Simulation summary

Q: What does DFT (LDA) give for BaSrIrBiO6 (P1)?
A: The density of states within about 0.4 eV of the Fermi energy is 0.533 states/eV per atom, the spin polarisation near the Fermi level is -18.20 % and the maximum spin magnetic moment on a single atom is 0.695 Bohr magnetons.

Task: estimate the r²SCAN+rVV10 result for a hafnium-on-tantalum substitution in C₅CrNb₂Ta₂ (R-3m, no. 166) (1/8 substitution).
Answer: density of states within about 0.4 eV of the Fermi energy 0.281 states/eV per atom, spin polarisation near the Fermi level 1.02 %, total magnetization of the cell 9.028 Bohr magnetons and maximum spin magnetic moment on a single atom 2.287 Bohr magnetons

Task: estimate the DFT-PBEsol result for BiP₂Sc₃ (P6₃/mmc, no. 194).
Answer: density of states within about 0.4 eV of the Fermi energy 0.407 states/eV per atom

Q: What does hybrid DFT (HSE06) give for D022 Al₃Ta?
A: The density of states within about 0.4 eV of the Fermi energy is 0.114 states/eV per atom.

Q: What does TPSS give for a tantalum-on-hafnium substitution (site 2 of 2) in HfN₂Ti (P-3m1, no. 164) (Ta doping level: 16.7%)?
A: The density of states within about 0.4 eV of the Fermi energy is 0.371 states/eV per atom.

Task: estimate the optB88-vdW result for a vanadium-on-silicon substitution in Co₃Si (P6₃/mmc, no. 194) (1/6 substitution).
Answer: density of states within about 0.4 eV of the Fermi energy 1.261 states/eV per atom

Q: What does DFT-PBEsol give for La substituting for Mo in A15 Mo3Sn (Pm-3n) (16.7% La)?
A: The density of states within about 0.4 eV of the Fermi energy is 0.788 states/eV per atom.

Task: estimate the DFT (r2SCAN) result for a neutral gallium-on-lanthanum antisite in Al₇GaLa₂ (P-4m2, no. 115) (periodic cell with 30 atoms).
Answer: density of states within about 0.4 eV of the Fermi energy 0.411 states/eV per atom

Q: What does DFT-PBEsol give for a neutral cobalt monovacancy (next to 4 Co, 4 Ir and 4 Ru) in Co₃IrRu₃Ta (P-4m2, no. 115) (periodic cell with 32 atoms)?
A: The density of states within about 0.4 eV of the Fermi energy is 1.163 states/eV per atom.

Q: What does hybrid DFT (HSE06) give for a neutral oxygen monovacancy (next to 1 Ru and 1 Ti) in Ba₂O₆RuTi (P4/mmm, no. 123) (periodic cell with 40 atoms)?
A: The density of states within about 0.4 eV of the Fermi energy is 0.255 states/eV per atom.

Q: What does MS1 give for BaGe₂IrPt (I-4m2, no. 119)?
A: The density of states within about 0.4 eV of the Fermi energy is 0.414 states/eV per atom.

Task: estimate the DFT (LDA) result for a selenium-on-tellurium substitution in Te₂Zr₃ (I4/mmm, no. 139) (1/10 substitution).
Answer: density of states within about 0.4 eV of the Fermi energy 0.741 states/eV per atom

Q: What does MGGAC give for As substituting for Se (site 1 of 5) in Hf4TaSe10 (P-3m1) (1 in 40)?
A: The density of states within about 0.4 eV of the Fermi energy is 0.207 states/eV per atom.

Task: estimate the hybrid DFT (HSE06) result for Pt2Cu5Ge (Pbam).
Answer: density of states within about 0.4 eV of the Fermi energy 0.254 states/eV per atom

Q: What does SCAN give for a silver-on-palladium substitution in B2 PdSc (Ag doping level: 12.5%) (remark: doubtful)?
A: The density of states within about 0.4 eV of the Fermi energy is 0.587 states/eV per atom.

Q: What does r²SCAN+rVV10 give for AgMnPt₂ (P4/mmm, no. 123)?
A: The density of states within about 0.4 eV of the Fermi energy is 0.475 states/eV per atom and the maximum spin magnetic moment on a single atom is 4.080 Bohr magnetons.

Q: What does PBEsol+SOC give for LaCeNi2Bi2 (P-4m2)?
A: The density of states within about 0.4 eV of the Fermi energy is 1.360 states/eV per atom, the maximum spin magnetic moment on a single atom is 0.639 Bohr magnetons, the maximum absolute m_orb over all atomic sites is 0.641 Bohr magnetons and the ΔH_mix relative to LaNiBi (F-43m) and CeNiBi (F-43m) is 5.972 meV/atom.

Task: estimate the hybrid DFT (HSE06) result for a neutral tin monovacancy (site 1 of 3) in AuBa₂Pd₃Sn₄ (P-4m2, no. 115) (periodic cell with 30 atoms).
Answer: density of states within about 0.4 eV of the Fermi energy 0.472 states/eV per atom

Task: estimate the hybrid DFT (HSE06) result for a neutral nickel monovacancy (next to 8 Mo and 4 W) in Mo₃Ni₂W₃ (P4mm, no. 99) (periodic cell with 32 atoms).
Answer: density of states within about 0.4 eV of the Fermi energy 0.677 states/eV per atom

Q: What does DFT-PBEsol give for a platinum-on-iron substitution in AlFeIrMn (R3m, no. 160) (1/8 substitution) (remark: doubtful)?
A: The density of states within about 0.4 eV of the Fermi energy is 0.685 states/eV per atom, the spin polarisation near the Fermi level is 3.63 %, the total magnetization of the cell is 0.197 Bohr magnetons and the maximum spin magnetic moment on a single atom is 2.954 Bohr magnetons.

Task: estimate the WC result for AlCu₆Mg (P-6m2, no. 187).
Answer: density of states within about 0.4 eV of the Fermi energy 0.292 states/eV per atom

Experiment gives Mn3Pt (Pm-3m) an ordered moment of 3 μB (for Mn, give or take 0.3, at 77 K, by neutron diffraction, on a powder).
Q: What does OFR2 give for Mn₃Pt (Pm-3m, no. 221)?
A: The density of states within about 0.4 eV of the Fermi energy is 1.120 states/eV per atom, the spin polarisation near the Fermi level is 13.15 % and the maximum spin magnetic moment on a single atom is 0.885 Bohr magnetons.

Task: estimate the DFT-PBEsol result for a neutral Li vacancy (6-fold site) in Li2CuRhO4 (P2/m) (32-atom cell).
Answer: density of states within about 0.4 eV of the Fermi energy 0.506 states/eV per atom, spin polarisation near the Fermi level -8.30 %, total magnetization of the cell 2.663 Bohr magnetons and maximum spin magnetic moment on a single atom 0.403 Bohr magnetons

Task: estimate the DFT-PBEsol result for Pt substituting for Au in BaAu4Bi (F-43m) (1 in 16).
Answer: density of states within about 0.4 eV of the Fermi energy 0.379 states/eV per atom

Q: What does SCAN+rVV10 give for InNiRhZr (F-43m, no. 216)?
A: The density of states within about 0.4 eV of the Fermi energy is 0.740 states/eV per atom.

Task: estimate the r²SCAN+SOC result for Ru₃Ta₅ (P4/mmm, no. 123).
Answer: density of states within about 0.4 eV of the Fermi energy 0.958 states/eV per atom

Q: What does DFT-PBEsol give for a neutral tantalum monovacancy (site 2 of 2) in N₅Ta₄V (P-6m2, no. 187) (periodic cell with 40 atoms)?
A: The density of states within about 0.4 eV of the Fermi energy is 0.220 states/eV per atom, the spin polarisation near the Fermi level is 2.39 %, the total magnetization of the cell is 0.442 Bohr magnetons and the maximum spin magnetic moment on a single atom is 0.046 Bohr magnetons.

Q: What does DFT (r2SCAN) give for a vanadium-on-niobium substitution (next to 4 C and 1 N) in CNNb₂Zr₂ (P4mm, no. 99) (1/8 substitution)?
A: The density of states within about 0.4 eV of the Fermi energy is 0.690 states/eV per atom.

Task: estimate the WC result for a neutral Y-on-Ir antisite in MgYIr4 (F-43m) (24-atom cell).
Answer: density of states within about 0.4 eV of the Fermi energy 0.732 states/eV per atom

Task: estimate the LAK result for a neutral aluminum monovacancy (2-fold site) in Al₅Ru (I4/mcm, no. 140) (periodic cell with 24 atoms).
Answer: density of states within about 0.4 eV of the Fermi energy 0.440 states/eV per atom

Task: estimate the vdW-DF2 result for La4SbS3 (Pmmm).
Answer: density of states within about 0.4 eV of the Fermi energy 0.593 states/eV per atom

Q: What does hybrid DFT (HSE06) give for a thallium-on-aluminum substitution (site 2 of 4) in Al₈MgSr₃ (R3m, no. 160) (1/32 substitution)?
A: The density of states within about 0.4 eV of the Fermi energy is 0.472 states/eV per atom.